Calculated properties

Zr3Nb2WN6 (Cmmm) by DFT-PBEsol -> mean atomic volume 11 Å³/atom
Li2TaVO6 (R3, #146), uniaxially strained by +2% along [0001] by optB88-vdW -> direction-averaged hole mass m_h (harmonic mean) 2.025 m_e, E_strained − E_unstrained 1.506 meV atom⁻¹, uniaxial stress (tension positive) 3.719 GPa
SnSi3 (R3m, #160) by GFN1-xTB (tight binding) -> minimum optical phonon frequency ω_min at the Γ point (imaginary modes negative) 57.66 cm^-1
GaAlAs2 (Pmn21, #31) by DFT-PBE -> G_H 40.34 GPa, Hill Young's modulus E_H 100.1 GPa, ν (Hill average) 0.240, H_V (empirical estimate) 6.091 GPa, polycrystalline longitudinal elastic wave velocity v_l 5.216 km/s
Ga5AlP6 (Cm, #8) by HSE06@PBE -> theoretical energy band gap 2.2 eV
cubic PTO, Pmmm prior to relaxation by DFT-PBE -> structural energy difference relative to the Pm-3m form 0.00 meV atom⁻¹
cubic STO (Pm-3m, #221), uniaxially strained by -3% along [111] by rSCAN -> conduction-band effective mass 0.60 m_e; vs experimental value: SrTiO3 (Pm-3m): electron mass = 1.5 mₑ (a cyclotron mass, at a low temperature, by quantum oscillations, on electron-doped single crystals)
ErHfC4 (Pmmm, #47) by DFT-PBEsol -> d_max from Hf to its first coordination shell 2.392 Å
CsCl-type cesium iodide (Pm-3m, #221), under 4 GPa pressure by SCAN -> mean atomic volume 40 Å³/atom; vs experimental value: CsI (Pm-3m) at ambient pressure: volume = 47.62 Å³/atom (diffraction)
Zr2HfSiO8 (I-4m2, #119) by DFT-HSE06 -> theoretical minimum direct energy gap 5.996 eV
Heusler MnCo2Ga (Fm-3m, #225) by DFT-r2SCAN -> elastic constant C12 152.2 GPa, elastic constant C44 154.7 GPa, maximum local spin moment 3.025 μB, ν (Hill average) 0.273, polycrystalline longitudinal elastic wave velocity v_l 6.021 km/s, S-wave velocity of the polycrystalline material 3.364 km/s; vs experimental value: ordered moment = 3 μB (L21, for Mn)
Li2IrReO6 (R-3, #148) by DFT-PBE -> lattice parameter a 5.143 Å, unit-cell parameter c 13.34 Å, mass per unit volume 7.958 g/cm3, mean nearest-neighbour (NN) spacing 1.933 Å
MgZnF4 (I41/amd, #141) by DFT-PBE -> mean atomic volume 11 Å³/atom
InGa2PAs2 (P3m1, #156) by DFT (LDA) -> mean atomic volume 23 Å³/atom
Mn2GaAlGe2 (P4mm, #99), -2.4% equibiaxial strain in (110) by DFT-r2SCAN (remark: doubtful: it includes the strain energy of another functional's geometry) -> E_strained − E_unstrained 36.95 meV atom⁻¹
Ni3GeSi2 (Pm) by SevenNet-0 (machine-learned potential) -> G_H 32.79 GPa, Hill Young's modulus E_H 92.63 GPa, ν (Hill average) 0.413, polycrystalline longitudinal elastic wave velocity v_l 5.662 km/s, S-wave velocity of the polycrystalline material 2.183 km/s, Debye temperature from elastic constants 319.6 K